First-principles data

| Formula | Space group | Case | Theory | Remark | Cell volume per atom [Å^3/atom] | lab value |
|---|---|---|---|---|---|---|
| Y2Ag2TeSSe2 | Cm | - | GGA-PBEsol | - | 24.0 | - |
| BaBePH | P3m1 | - | GGA-PBEsol | - | 16.7 | - |
| Au7Ga | Fm-3m | - | GGA-PBEsol | - | 16.9 | - |
| La2FeAlO6 | I4/m | +1.5% biaxial strain in the (001) plane | HSE | not the ground state | 11.7 | - |
| CoPt2NiSi2 | R3m | +0.75% biaxial strain in the (0001) plane | HSE | - | 13.5 | - |
| In2GaTe3 | P-3m1 | - | PET-MAD-S 1.6 (machine-learned potential) | - | 28.6 | - |
| TaIrCoAl | R3m | - | N12 | - | 14.0 | - |
| Be3ZnSeTe3 | Pm | -1% biaxial strain in the (100) plane | GFN1-xTB (tight binding) | - | 21.8 | - |
| TaCuAg | P4/nmm | - | LDA | - | 14.9 | - |
| SnBi4S7 | P-3m1 | +1.2% uniaxial strain along [11-20] | LDA | - | 24.3 | - |
| YInSb2S8 | C2/m | - | LDA | - | 22.0 | - |
| Zn3S2Te | I-4m2 | +3.6% biaxial strain in the (001) plane | PET-OMat-S (machine-learned potential) | - | 23.8 | - |
| ordered HgSe0.2Te0.8 | R3m | - | Stillinger-Weber (force field) | - | 32.5 | - |
| AlB2-type YB2 | - | - | GGA-PBEsol | - | 11.8 | volume = 12.12 Å³/atom (diffraction) |
| BaIrNiAg | R3m | - | r²SCAN+rVV10 | - | 22.1 | - |
| HfZrSe2Te2 | P2/m | - | HSE06+D3(BJ) | - | 26.0 | - |
| SnPb2CGe2 | I-4m2 | - | optB88-vdW | - | 27.2 | - |
| SrCaFe4Ge4 | Cmmm | - | PET-OMat-S (machine-learned potential) | - | 17.5 | - |
| HfTaAl | Ima2 | - | HSE | - | 18.5 | - |
| RhCuAl6 | Fm-3m | - | TM | - | 14.3 | - |
| ScCo2Pb | Fm-3m | - | GGA-PBEsol | - | 15.0 | - |
| TlGeSbI6 | P312 | - | r²SCAN | - | 43.8 | - |
| Sr6Bi3I2Br | C2/m | - | r²SCAN | - | 40.3 | - |
| SiI4 | I-42m | - | rev-vdW-DF2 | - | 44.3 | SiI4 (Pa-3): volume = 42.98 Å³/atom (diffraction) |
| SiPtO4 | Cmmm | - | r²SCAN | - | 9.4 | - |
| VCrNi8 | P4/m | - | LDA | - | 10.2 | - |
| In2Si2S3O3 | P1 | -2% uniaxial strain along [001] | r²SCAN | - | 17.1 | - |
| ordered NbAs0.25P0.75 | C2 | -1.5% biaxial strain in the (001) plane | GGA-PBEsol | - | 15.6 | - |
| Ag3AsS4 | Pmn21 | - | rev-vdW-DF2 | - | 22.6 | volume = 22.33 Å³/atom (diffraction) |
| AgSbSe | C2/m | - | GGA-PBEsol | - | 24.1 | - |
| In2Al2P3As | R3m | - | optB86b-vdW | - | 23.9 | - |
| Hg2SnSiBi4 | I-4 | - | r²SCAN | - | 36.2 | - |